Simulation summary

- ordered Bi2S1.5Te1.5 (Cm, no. 8), +2.4% equibiaxial strain in (100), other strain components zero: DFT (LDA) calculated band gap 0.44 eV; vs measured: unstrained Bi2S1.5Te1.5 (alloy, R-3m): band gap = 0.2 eV (ARPES at 10-80 K)
- ordered Sn0.4Si0.6 (Cm, no. 8): DFT (r2SCAN) volume 25.4 A^3/atom
- ordered Sr0.5Ca0.5TiO3 (I-42m, no. 121), -3.6% (001) biaxial strain: DFT-PBEsol (remark: without LO-TO splitting) top zone-centre optical mode 859 cm-1
- Ni2OF2 (P42/nmc, no. 137): DFT (r2SCAN) largest atomic spin magnetic moment 1.660 μ_B
- GeSi14C (P3m1, no. 156), +0.8% uniaxial deformation along [11-20]: DFT-PBEsol a-axis lattice constant 3.749 Å, cell length c 24.88 Å, ρ_calc 2.607 g/cc, average distance from each atom to its closest neighbor 2.267 Å, shortest Si–neighbor distance in the first coordination shell 1.927 Å, longest Si–neighbour distance in the first coordination sphere 2.396 Å
- LaRu3Pb2 (P6/mmm, no. 191), pressure: 3 GPa: DFT-PBE average DOS within approximately ±0.2 eV of the Fermi level 1.061 states/eV per atom, spin polarization P close to the Fermi level -14.69 %, largest atomic spin magnetic moment 0.254 μ_B
- ordered KPbP0.5Sb0.5 (P3m1, no. 156), in the K2Sn2PSb lattice: PET-MAD-S 1.6 (machine-learned potential) elastic stiffness c44 18.73 GPa, Poisson's ratio (Voigt–Reuss–Hill average) 0.266, polycrystalline longitudinal sound velocity 3.094 km s⁻¹, shear sound speed (polycrystalline) 1.748 km s⁻¹, Debye temperature from elastic constants 180.5 K
- CdPb5O6, 2D slab: HSE06@PBE calculated smallest direct gap 3.282 eV